First-principles data

We ran DFT (LDA) on monoclinic Hf3NbSe8 (space group C2/m, No. 12) and found that its formation energy is -1.06 eV/atom.

When tetragonal ordered Ba0.5Sr0.5HfO3 (space group I-42m, No. 121) is calculated with WC (remark: doubtful: it includes the strain energy of another functional's geometry), the formation energy is -3.60 eV/atom.

When TiTa2NbCo8 (space group P3m1) is calculated with DFT-PBEsol, the cell volume per atom is 12.1 Å³ per atom.

We ran HSE06@PBE on orthorhombic As6Ga5In (space group Pmm2, No. 25) and found that its computed energy gap is 0.96 eV.

We ran SevenNet-l3i5 (machine-learned potential) on orthorhombic InSbSeTe2 (space group Imm2, No. 44) and found that its cell volume per atom is 30.4 Å³ per atom.

When MoCo2 (space group P63/mmc) (on the lattice of TaCo2) is calculated with DFT-PBEsol, the mean nearest-neighbor separation is 2.463 Å and the Mo-site bond length averaged over the 16 nearest neighbours is 2.786 Å.

We ran DFT-PBE on tetragonal As3Ga2In4Sb3 (space group P-4m2, No. 115) (+3% uniaxial strain along [110]) and found that its average strain perpendicular to the loading direction is -0.963 %.

We ran MACE-MPA-0 (machine-learned potential) on orthorhombic Ca2O6SnTi (space group Pmm2, No. 25) (remark: doubtful: the cell is unstable against strain in DFT) and found that its bulk modulus is 102 GPa.

When tetragonal Co5PtTi4 (space group P4/mmm, No. 123) (+3% biaxial strain in the (001) plane) is calculated with DFT-PBE, the DOS near EF (about ±0.2 eV) is 1.070 states/eV per atom and the ⟨σ∥⟩ (tension positive) is 8.257 GPa.

When hexagonal chromium monosilicide (CrSi) (space group P63/mmc, No. 194) (spins alternating (0001) planes) is calculated with DFT-PBE, the computed energy gap is 0.00 eV. When CrSi (P213) is measured, the band gap is 0 eV (metallic, no gap).

We ran DFT-PBEsol on Nb2O2F3 (space group C2/c) (+2% biaxial strain in the (001) plane) and found that its lattice parameter a is 13.19 Å, its lattice constant b is 5.263 Å, its unit-cell parameter c is 5.619 Å, its density ρ is 5.001 g/cm³, its mean nearest-neighbor separation is 2.019 Å and its shortest F nearest-neighbour distance is 2.076 Å. In the lab, Nb2O2F3 (C2/c) shows b = 5.161 Å (X-ray diffraction, on the paper's own axes).

We ran PET-MAD-S 1.6 (machine-learned potential) on trigonal Cd3Mg3SeTe5 (space group P3m1, No. 156) (+2.4% biaxial strain in the (10-10) plane) and found that its strain energy per atom is 6.879 meV/atom and its ⟨σ∥⟩ (tension positive) is 1.378 GPa.

When cubic manganese mononitride (MnN) (space group Fm-3m, No. 225) is calculated with AM05 (remark: not the ground state; doubtful: it includes the strain energy of another functional's geometry), the ΔE relative to the WZ phase is -8.53 meV/atom.

We ran DFT-PBEsol on In6P3As2Sb (space group P3m1) (-1% biaxial strain in the (0001) plane) and found that its out-of-plane strain ε⊥ for the (0001) orientation is 0.619 %.

When HgZnS2 (space group P3m1) is calculated with DFT-PBEsol, the wavenumber of the lowest-lying optical phonon at the Brillouin zone centre (negative if imaginary) is 39.87 cm^-1.

When rhombohedral CaF4Pb (space group R-3m, No. 166) is calculated with DFT-PBEsol, the bulk modulus is 80 GPa.